Computed values

## tetragonal AlGaIn2N4 [P-42m, no. 111]
DFT-LDA results
cell volume per atom: 12.8 Å^3/atom

## tetragonal O2Zr
rigid-ion Morse (force field) results
remark: doubtful
cell volume per atom: 11.0 Å^3/atom
measured: volume 11.16 Å³/atom (diffraction)

## tetragonal CaNi2O4 [I41/a, no. 88]
r²SCAN results
cell volume per atom: 11.3 Å^3/atom

## monoclinic GeHf2O8Ti [P2, no. 3]
MACE-MPA-0 (machine-learned potential) results
cell volume per atom: 12.7 Å^3/atom

## rhombohedral CsLuS2 [R-3m, no. 166]
PET-OMAD-S (machine-learned potential) results
cell volume per atom: 26.9 Å^3/atom

## cubic BiKTl2 [Fm-3m, no. 225]
GGA-PBE results
cell volume per atom: 34.2 Å^3/atom

## tetragonal Ba2O6PbZr [P4/mmm, no. 123]
revPBE results
cell volume per atom: 16.0 Å^3/atom

## zinc blende SiSn
PET-OMat-S (machine-learned potential) results
cell volume per atom: 28.0 Å^3/atom

## hexagonal WO3 [P6/mmm]
PET-OMat-S (machine-learned potential) results
cell volume per atom: 15.7 Å^3/atom
measured: volume 14.99 Å³/atom (diffraction)

## rhombohedral F6RbSb [R-3, no. 148]
GGA-PBEsol results
cell volume per atom: 16.9 Å^3/atom

## monoclinic LaNb2O8Sc [C2, no. 5]
MACE-MPA-0 (machine-learned potential) results
cell volume per atom: 12.8 Å^3/atom

## cubic NSc
DFT-LDA results
cell volume per atom: 10.9 Å^3/atom
measured: volume 10.94 Å³/atom (diffraction)

## orthorhombic Co2Fe3Ti [Cmmm, no. 65]
GGA-PBE results
remark: doubtful
cell volume per atom: 12.1 Å^3/atom

## rhombohedral AsGaInSb [R3m, no. 160]
PET-OMat-S (machine-learned potential) results
cell volume per atom: 30.2 Å^3/atom

## rhombohedral AgLi [R-3m, no. 166]
PET-OMat-S (machine-learned potential) results
cell volume per atom: 16.1 Å^3/atom
measured: AgLi (Pm-3m): volume 15.90 Å³/atom (diffraction)

## tetragonal HfSSi [P4/nmm, no. 129]
GGA-PBE results
cell volume per atom: 16.8 Å^3/atom
measured: volume 16.52 Å³/atom (diffraction)

## tetragonal HfO2 [P42/nmc, no. 137]
GGA-PBEsol results
cell volume per atom: 10.9 Å^3/atom
measured: HfO2 (P21/c): volume 11.53 Å³/atom (diffraction)

## rhombohedral GeNi4Si3 [R3, no. 146]
AM05 results
cell volume per atom: 11.5 Å^3/atom

## monoclinic AsNi2P [C2/m, no. 12]
GGA-PBEsol results
cell volume per atom: 13.0 Å^3/atom

## monoclinic GeN2OSi [Cc, no. 9]
GGA-PBE results
cell volume per atom: 13.2 Å^3/atom

## triclinic GeMg4N8Si2Sn [P1, no. 1]
GGA-PBEsol results
cell volume per atom: 11.7 Å^3/atom

## BiSbBr6 [R3]
PBE+D3(BJ) results
cell volume per atom: 34.5 Å^3/atom

## rhombohedral Na2NbO6Ta [R3, no. 146]
GGA-PBEsol results
cell volume per atom: 11.9 Å^3/atom

## RhPd [P4/mmm]
GGA-PBEsol results
cell volume per atom: 14.0 Å^3/atom

## monoclinic GeMg2O8SiZn2 [Cm, no. 8]
MACE-MPA-0 (machine-learned potential) results
cell volume per atom: 11.3 Å^3/atom

## cubic CoIr3 [Pm-3m, no. 221]
GGA-PBEsol results
cell volume per atom: 13.2 Å^3/atom

## IrNi2Cu [Pmmm]
PET-OMat-S (machine-learned potential) results
cell volume per atom: 12.1 Å^3/atom

## Ga3AlO6 [R3]
GGA-PBEsol results
cell volume per atom: 9.4 Å^3/atom

## ZnSnSb2 [P-4m2]
GGA-PBEsol results
cell volume per atom: 25.8 Å^3/atom

## RuPdGeSi [P21]
GGA-PBEsol results
cell volume per atom: 13.8 Å^3/atom

## orthorhombic PSb [Aem2, no. 39]
PBE+D3(BJ) results
cell volume per atom: 24.0 Å^3/atom

## Mo2SeTe3 [P21/m]
DFT-LDA results
cell volume per atom: 23.7 Å^3/atom